DFT results

- Cd₃In in Pm3̄m, on the lattice of Ag3In: r²SCAN density of states within about 0.2 eV of the Fermi level 0.276 states/eV per atom, mean Fermi velocity 14.77 10⁵ m/s, shear modulus (Hill average) 21.26 GPa, Young's modulus (Hill average) 60.82 GPa, elastic constant C11 206.6 GPa, elastic constant C12 114.5 GPa
- Mg₂ZnO₃ in Immm: WC theoretical smallest direct gap 3.237 eV
- Sb₂STe₂ in R3m: PBEsol+D3(BJ) hole mass (harmonic mean over directions) 0.221 m_e
- CrNbS2O10 in P4, +3% uniaxial strain along [100]: PBEsol volume 12 Å³ per atom
- stannite-type Cu₂ZnGeTe₄, +1% biaxial strain in the (100) plane: PBE volume 28 Å³ per atom
- Sn₂CSi in R3m, +0.5% biaxial strain in the (0001) plane: PBE lattice constant a 3.940 Å, lattice constant c 19.67 Å, density 5.228 g/cm³, mean distance to the nearest neighbour 2.176 Å, shortest distance from Si to its first shell of neighbours 1.897 Å, longest distance from Si to its first shell of neighbours 1.897 Å
- Ta₃PbS₆ in P6₃/mcm: MACE-MPA-0 (machine-learned potential) shear modulus (Hill average) 33.64 GPa, Young's modulus (Hill average) 86.76 GPa, elastic constant C11 159.1 GPa, elastic constant C12 67.64 GPa, elastic constant C13 26.89 GPa, elastic constant C33 93.80 GPa
- TaW3 in Cmmm: PBEsol lowest optical phonon at the zone centre (negative if imaginary) 96.08 cm⁻¹
- Cd₃S₂Se in I4̄m2: PET-OMat-S (machine-learned potential) elastic constant C44 23.83 GPa, Poisson's ratio (Hill average) 0.350, longitudinal speed of sound in a polycrystal 3.861 km/s, transverse speed of sound in a polycrystal 1.855 km/s, elastic Debye temperature 206.1 K
- Sc₄In₃N₇ in C2/m, +1% uniaxial strain along [010]: PBE theoretical band gap 1.4 eV
- IrCu₇ in P4/mmm, +1.5% uniaxial strain along [110], other dimensions held: PBEsol density of states within about 0.2 eV of the Fermi level 0.477 states/eV per atom, energy relative to the unstrained cell 2.207 meV/atom, uniaxial stress, positive in tension 4.110 GPa
- Ho₂Co₂Pb in P4/mbm: PBE energy of formation -0.3 eV per atom
- Mg2SnSiN4 in I-4: r²SCAN energy of formation -0.9 eV per atom
- NiCu₂Hg in P4/mmm: r²SCAN density of states within about 0.2 eV of the Fermi level 0.296 states/eV per atom, mean Fermi velocity 5.810 10⁵ m/s
- B₇N₆As in I4̄m2: SevenNet-l3i5 (machine-learned potential) (remark: doubtful: it relaxed to a cell whose proportions differ from the given one's by over 8%) shear modulus (Hill average) 148.2 GPa, Young's modulus (Hill average) 380.9 GPa, elastic constant C11 610.9 GPa, elastic constant C12 120.1 GPa, elastic constant C13 208.2 GPa, elastic constant C33 395.3 GPa
- RuCoIrSi₆ in Imm2: LDA density of states within about 0.2 eV of the Fermi level 0.347 states/eV per atom
- TiSiC₂ in P3m1, at 6 GPa: GLLB-SC theoretical smallest direct gap 2.285 eV
- Cu₂NiTi₃S₈ in R3̄m, +1.6% biaxial strain in the (0001) plane, other dimensions held: LDA density of states within about 0.4 eV of the Fermi level 0.494 states/eV per atom, largest spin moment on one atom 0.000 μB
- TiSiN2O in Cc: PBEsol (remark: doubtful) hole mass (harmonic mean over directions) 2.179 m_e
- WMoS₃Se in Cm, -3% biaxial strain in the (100) plane, other dimensions held: GFN1-xTB (tight binding) hole mass (harmonic mean over directions) 1.674 m_e
- LuScTa₂O₈ in C2, -3% biaxial strain in the (001) plane, other dimensions held: PBE (remark: doubtful) energy relative to the unstrained cell 25.19 meV/atom
- titanium disulphide in I4̄2d: PBEsol theoretical smallest direct gap 1.728 eV
- face-centered cubic cobalt metal, +1.5% uniaxial strain along [111], other dimensions held: WC density of states within about 0.2 eV of the Fermi level 1.135 states/eV per atom, mean Fermi velocity 3.832 10⁵ m/s, spin polarisation near the Fermi level -73.57 %, largest spin moment on one atom 1.740 μB, energy relative to the unstrained cell 2.932 meV/atom, uniaxial stress, positive in tension 6.797 GPa [experiment: Co (cubic close-packed (fcc), nanocrystalline, Fm-3m): ordered moment 1.8 μB (film, 21.6 nm, for Co, 300 K, SQUID magnetometry)]
- PtCoOSe in R3m, -2.4% biaxial strain in the (10-10) plane: PBE density of states within about 0.2 eV of the Fermi level 0.425 states/eV per atom, mean Fermi velocity 3.237 10⁵ m/s, mean in-plane stress, positive in tension -7.469 GPa
- LiIrZn₂ in Fm3̄m: r²SCAN density of states within about 0.2 eV of the Fermi level 0.264 states/eV per atom, mean Fermi velocity 9.485 10⁵ m/s
- wurtzite gallium monoarsenide in P6₃mc, +1% biaxial strain in the (10-10) plane: GFN1-xTB (tight binding) energy relative to the unstrained cell 1.675 meV/atom, mean in-plane stress, positive in tension 1.104 GPa
- Ni₃Ag₂Cu₃Pd₄ in P3m1: vdW-DF-C09 largest spin moment on one atom 0.742 μB
- anatase (titanium(IV) oxide): GW (G0W0@PBE) theoretical band gap 3.6 eV [experiment: band gap 3.4 eV]
- FeCoNi in I4mm: PBEsol energy of formation 0.1 eV per atom
- MgHgBr4, sheet: PBE electron affinity 4.6 eV
- Cd₃ZnSe₂Te₂ in Cm: PBEsol theoretical smallest direct gap 0.368 eV
- TaMo in Cmmm: PBEsol+SOC density of states within about 0.2 eV of the Fermi level 0.704 states/eV per atom, mean Fermi velocity 6.585 10⁵ m/s